With r²SCAN, we obtain for the (001) surface of MgZrSb (P4/nmm) (14.7 Å thick) a mean distance to the nearest neighbour of 2.999 Å, a distance between the film's outermost nuclei of 11.99 Å and a shortest distance between two atoms of 2.883 Å.
With TASK, we obtain for a neutral C interstitial in ScNi6P4 (P-6m2) (33-atom cell) a density of states within about 0.4 eV of the Fermi level of 0.415 states/eV per atom.
With r²SCAN, we obtain for ordered Hg0.5Zn0.5Te (I-42d) a calculated band gap of 0.63 eV.
Calculations on the (10-10) surface of KYTe2 (R-3m) (5.1 Å thick) with sX-LDA yield a calculated band gap of 0.94 eV.
With optB88-vdW, we obtain for ordered In0.625Ga0.375Se (Pm) (remark: doubtful: it includes the strain energy of another functional's geometry) a formation energy of -0.52 eV/atom.
With PBEsol, we obtain for Sn substituting for Ge (site 4 of 4) in Gd2Ge2O7 (P1) (1 in 8) a substitution energy of 1.18 eV.
With LDA, we obtain for the (110) surface of MgTaIr2 (P4/mmm) (6.3 Å thick) (remark: doubtful: it includes the strain energy of another functional's geometry) a surface energy of 2.75 J/m2.
Calculations on La2Sc2Ge2C (I4/mmm) with PBEsol yield a volume of 22.3 Å³/atom.
With PET-MAD-S 1.6 (machine-learned potential), we obtain for a neutral F vacancy (V_F) in BaGaSbF (P4/nmm) (relative to the pure elements, supercell of 32 atoms) a formation energy of 5.98 eV.
Calculations on a neutral Mn interstitial in CaMnF6 (R-3) (32-atom cell) with PBEsol yield a largest shift of a host atom of 0.346 Å.
Calculations on the (110) surface of AuCu (I4_1/amd) (12.0 Å thick) with HSE06 yield a calculated band gap of 0.00 eV.
With PBEsol, we obtain for MgTaRuIr (F-43m) a bulk modulus of 233 GPa.
Calculations on the (110) surface of AgAlTe2 (Pmn21) (7.9 Å film) with r2SCAN+SOC yield a calculated smallest direct gap of 1.962 eV. Experiment gives bulk AgAlTe2 (I-42d) a band gap of 2.35 eV.
With rev-vdW-DF2, we obtain for cubic antiperovskite Ca3GeO (Pm-3m) a calculated gap between filled and empty levels of 0.000 eV.
Calculations on the (110) surface of InAlAsSb (Pmn21) (15.0 Å film) with PBEsol yield an electron affinity of 4.03 eV.
With HSE06+D3(BJ), we obtain for a substitutional P impurity at the S site (P_S) (site 4 of 6) in ZrSn4S6Se4 (P3m1) (substitution level 1/18) a substitution energy of 2.42 eV.
Calculations on Mo3Ru5 (P-6m2) with PBEsol yield a bulk modulus of 313 GPa.
With HSE06, we obtain for the (010) surface of AgBi2O3F (P2_1/m) (7.1 Å thick) a calculated band gap of 3.62 eV.
With r²SCAN, we obtain for the (110) surface of Ti4WRu3 (P4/mmm) (10.8 Å film) a work function of 4.53 eV.
With r²SCAN, we obtain for a neutral Br vacancy (V_Br) (4-fold site) in KBr3 (R-3m) (supercell size: 32 atoms) a net spin moment of the cell of 1 μB and a largest spin moment on one atom of 0.426 μB.
Calculations on a (110)-cut slab of Zr2AsN (thickness ≈ 8 Å, indexed as {100} in the underlying cubic cell) with AM05 yield a density of states within about 0.2 eV of the Fermi level of 0.462 states/eV per atom.
Calculations on a neutral O vacancy (V_O) (2-fold site) in MgAuSe2O6 (P-1) (relative to the pure elements, supercell of 30 atoms) with HSE06 (remark: doubtful: it includes the strain energy of another functional's geometry) yield a formation energy of 1.00 eV.
With PBEsol+DMFT, we obtain for Nb substituting for Ta (site 1 of 2) in Ta2MoSi2C5 (P3m1) (25% Nb) a largest lasting moment of a d shell in the paramagnet of 0.256 μB and a largest instantaneous moment of a d shell of 1.751 μB.
With N12, we obtain for the (10-10) surface of Sc3Ga4Ge2 (P-62m) (17.8 Å thick) a density of states within about 0.2 eV of the Fermi level of 0.564 states/eV per atom.